First-principles data

| crystal | space group | system | functional | remark | result | expt. |
|---|---|---|---|---|---|---|
| AuCu3Sn4 | Pmma | +1% biaxial strain in the (001) plane | PET-MAD-S 1.6 (machine-learned potential) | - | mean atomic volume 20.1 Å^3/atom | - |
| MoVS$_{4}$ | P$\bar{6}$m2, #187 | - | BLYP | - | magnetic moment per atom 0.13 μ_B/atom | - |
| ordered Mg$_{0.25}$Zn$_{0.75}$O | P3m1, #156 | - | HSE06@PBE | - | theoretical bandgap 3.00 eV | Mg0.25Zn0.75O (alloy, wurtzite, P63mc): band gap 3.8 eV (film, 300 K, optical absorption) |
| InGaTe3 | R32 | - | r2SCAN+SOC | doubtful | electronic DOS in a window of about ±0.2 eV centered on the Fermi energy 0.058 states/eV per atom | - |
| SiGe | R-3m | - | GFN1-xTB (tight binding) | - | lowest q = 0 optical phonon frequency ν$_{opt}$ (minus sign if imaginary) 68.86 cm⁻¹ | - |
| Hg2SeTe | R3m | +1% uniaxial strain along [0001] | Stillinger-Weber (force field) | - | E$_{strained}$ − E$_{unstrained}$ 0.499 meV per atom; tension-positive uniaxial stress 0.519 GPa | - |
| A-site-ordered perovskite Co$_{2}$LaBaO$_{6}$ | - | - | SevenNet-0 (machine-learned potential) | - | mean atomic volume 12.2 Å^3/atom | - |
| ZnCaO$_{2}$ | R3m, #160 | R3m site ordering, fraction of unlike pairs = 38% | PBEsol | - | ω$_{max}$(Γ) of the simulation cell 572.2 cm⁻¹; ΔE relative to the R$\bar{3}$m ordered structure (25% unlike pairs) -6.028 meV per atom | - |
| In4GaSb3N2 | Imm2 | - | PBE+D3(BJ) | doubtful: it includes the strain energy of another functional's geometry | ΔH$_{f}$ 0.11 eV per atom | - |
| Ba$_{2}$SbF | P4/mmm, #123 | - | RPBE | - | m$_{e}$* 0.13 m_0 | - |
| RuSi | Fm$\bar{3}$m, #225 | - | PBE | - | D$_{calc}$ 7.359 g/cc; mean nearest-neighbor separation 2.442 Å; length of lattice vector a 4.885 Å; shortest interatomic distance involving Ru 2.442 Å | RuSi (cubic): density 8.246 g/cm³ |
| cubic BaTiO3 | Pm-3m | +1% uniaxial strain along [001] | HSE06 | - | theoretical bandgap 3.17 eV | unstrained BaTiO3 (Pm-3m): band gap 3.41 eV (thermal gap from high-temperature equilibrium conductivity (above 600 C), conductivity minimum vs PO2) |